Simulation summary

Compound & Symmetry & System & experiment & Method & Result \\
\hline
La7O5F11 & C2 & - & - & hybrid DFT (HSE06) & calculated direct band gap 6.843 eV \\
C6H9NO4S & P21/c & at 2 GPa & - & GW (G₀W₀@PBE) & calculated direct band gap 5.975 eV \\
SrIn2O4 & Ama2 & (001) plane strained biaxially by +1.5%, remaining dimensions unchanged & unstrained SrIn2O4 (tunnel structure, Pnma): band gap 3.6 eV & hybrid DFT (HSE06) & calculated direct band gap 2.833 eV \\
TaMnCoAl & F-43m & biaxial ε_∥ = +0.8%, (110) plane & - & DFT (r2SCAN) & calculated direct band gap 0.494 eV \\
36H-SiC & - & - & SiC (3C, F-43m): smallest direct gap 6.0 eV (298 K) & OFR2 & calculated direct band gap 2.990 eV \\
SbN2F5 & Immm & - & - & evGW@r²SCAN & calculated direct band gap 10.85 eV \\
SrF2 & P4/nmm & - & - & DFT (PBEsol) & calculated direct band gap 6.624 eV \\
ordered PbZnSe0.5Te1.5 & P-4m2 & - & - & hybrid DFT (HSE06) & calculated direct band gap 1.419 eV; median photon energy hν for optical transitions 4.202 eV \\
Xe & Im-3m & at 1.5 GPa & Xe (Fm-3m) at ambient pressure: band gap 9.3 eV (exciton series limit in absorption and reflection) & DSH & calculated direct band gap 9.625 eV \\
titanite-type CaGe2O5 & C2/c & pressure: 16 GPa & - & hybrid DFT (HSE06) & calculated direct band gap 5.550 eV; median photon energy hν for optical transitions 12.91 eV \\
ordered K0.4Na0.6Br & C2/m & - & - & WC & calculated direct band gap 4.026 eV \\
MgZn2O3 & I-4m2 & - & MgZn2O3 (alloy, P63mc): band gap 3.99 eV (film, optical transmission) & HSE06@PBE & calculated direct band gap 3.237 eV \\
NaP3O8 & C2/m & -2% uniaxial strain along [001] & - & DSH & calculated direct band gap 9.598 eV \\
ordered Ba0.8Ca0.2Te & R-3m & biaxial ε_∥ = +1.5%, (0001) plane & - & DFT (PBEsol) & calculated direct band gap 1.846 eV \\
XeF2 & I4/mmm & pressure: 4 GPa & - & HSE06+D3 & calculated direct band gap 4.127 eV \\
MgHg2ZnTe4 & Pmm2 & -2% uniaxial strain along [001] & - & B3LYP & calculated direct band gap 1.431 eV \\
ordered Hg0.25Mg0.5Zn0.25Te & Pmm2 & - & - & DD-PBE0 & calculated direct band gap 1.670 eV \\
AlGaNb2O8 & Cm & - & - & DFT (PBEsol) & calculated direct band gap 3.822 eV \\
WZ GaAs & - & biaxial ε_∥ = +1.5%, (11-20) plane & unstrained GaAs (zincblende, F-43m): band gap 1.43 eV & DFT (r2SCAN) & calculated direct band gap 0.634 eV \\
C7H3ClN2O2 & P-1 & - & - & r²SCAN+D3(BJ) & calculated direct band gap 2.908 eV \\
SrAu2GeS2Se2 & P21212 & - & - & DFT (PBEsol) & calculated direct band gap 0.762 eV \\
BaBi2O4 & Fd-3m & lattice fixed to that of BaLu2O4 & - & hybrid DFT (HSE06) & calculated direct band gap 2.200 eV \\
Ba2AlBiO6 & I4/mmm & lattice fixed to that of Sr2AlBiO6 & - & OFR2 & calculated direct band gap 0.291 eV \\
ordered CuIn0.5Ga0.5SeTe & C2 & - & - & TASK & calculated direct band gap 0.745 eV \\